Calculated properties

r²SCAN+rVV10 gives MgInSb (space group P4/nmm, #129) a net magnetization of 0.00 Bohr magnetons per atom.
r²SCAN+rVV10 predicts that Hg2TlBi2 (space group I4/mmm, #139) has a net magnetization of 0.00 Bohr magnetons per atom.
DFT (r2SCAN) gives KUS3 (space group Pnma, #62) a net magnetization of 0.00 Bohr magnetons per atom.
DFT (PBEsol) predicts that V2H (space group C222, #21) has a net magnetization of 0.00 Bohr magnetons per atom.
DFT (r2SCAN) predicts that CaZnSiH (space group P4/nmm) has a net magnetization of 0.00 Bohr magnetons per atom.
DFT (r2SCAN) gives LiNi20Si2B6 (space group Fm-3m, #225) a net magnetization of 0.00 Bohr magnetons per atom.
DFT (r2SCAN) predicts that Li3Pd2CuH9 (space group R-3m, #166) has a net magnetization of 0.00 Bohr magnetons per atom.
hybrid DFT (HSE06) gives NdZnPO (space group R-3m, #166) (remark: 4f moments left out) a net magnetization of 0.00 Bohr magnetons per atom. When it is measured, the saturation moment per atom is 0.42 μB (trigonal rhombohedral bilayer triangular lattice, single crystal, in a saturating field, magnetization).
hybrid DFT (HSE06) gives ZrTiRu2Rh2Al2 (space group R3m) a net magnetization of 0.00 Bohr magnetons per atom.
DFT (r2SCAN) gives Be2GeN2 (space group Cmc21, #36) a net magnetization of 0.00 Bohr magnetons per atom.
DFT (r2SCAN) predicts that Tl2AgGa3Al4S12 (space group P21) has a net magnetization of 0.00 Bohr magnetons per atom.
DFT (r2SCAN) predicts that Tl3BiO3 (space group P213, #198) has a net magnetization of 0.00 Bohr magnetons per atom.
DFT (r2SCAN) predicts that ScMnPd2Sb2 (space group P-4m2) has a net magnetization of 0.71 Bohr magnetons per atom.
r²SCAN0 predicts that CsPr2LuI2O12 (space group P-3) (remark: 4f moments left out) has a net magnetization of 0.00 Bohr magnetons per atom.
DFT (r2SCAN) gives Gd2ReMnB4 (space group P21/m, #11) a net magnetization of 1.40 Bohr magnetons per atom.
DFT (r2SCAN) predicts that Mo2SiP (space group P-6m2, #187) has a net magnetization of 0.00 Bohr magnetons per atom.
r²SCAN+rVV10 gives Te3Se3 (space group Cm, #8) a net magnetization of 0.00 Bohr magnetons per atom.
r²SCAN+rVV10 predicts that SbBr4 (space group P-43m, #215) has a net magnetization of 0.00 Bohr magnetons per atom.
DFT (r2SCAN) gives NiV2N3 (space group P63/mcm, #193) a net magnetization of 0.00 Bohr magnetons per atom.
r²SCANh predicts that K3NaNb4O8F8 (space group P21/m, #11) has a net magnetization of 0.00 Bohr magnetons per atom.
r²SCAN+rVV10 gives BiHfSbO4S (space group P21/c, #14) a net magnetization of 0.00 Bohr magnetons per atom.
DFT (r2SCAN) predicts that Ba2MgTe3 (space group Pnma, #62) has a net magnetization of 0.00 Bohr magnetons per atom.
r²SCAN+U gives CuPd4O5 (space group C2/c, #15) a net magnetization of 0.00 Bohr magnetons per atom.
DFT (r2SCAN) gives B2S3 (space group Imm2) a net magnetization of 0.00 Bohr magnetons per atom.
DFT (r2SCAN) gives K5Li2Te2 (space group P4/nmm) a net magnetization of 0.00 Bohr magnetons per atom.
r²SCAN+rVV10 predicts that Li2CN2 (space group Pnnm) has a net magnetization of 0.00 Bohr magnetons per atom.
hybrid DFT (HSE06) gives Na2AgPO4 (space group Pmn21, #31) a net magnetization of 0.00 Bohr magnetons per atom.
r²SCAN+D4 gives W2Si3As3S4 (space group P-3, #147) a net magnetization of 0.00 Bohr magnetons per atom.
DFT (r2SCAN) gives SrLa2Si2S2 (space group R-3m, #166) a net magnetization of 0.00 Bohr magnetons per atom.
DFT (r2SCAN) gives In2PS (space group P4/mmm, #123) a net magnetization of 0.00 Bohr magnetons per atom.
DFT (r2SCAN) predicts that Zr4N3 (space group Pm-3m, #221) (remark: the magnetic order is undecided) has a net magnetization of 0.11 Bohr magnetons per atom.
DFT (r2SCAN) gives MnGeO4 (space group P2/c, #13) a net magnetization of 0.00 Bohr magnetons per atom.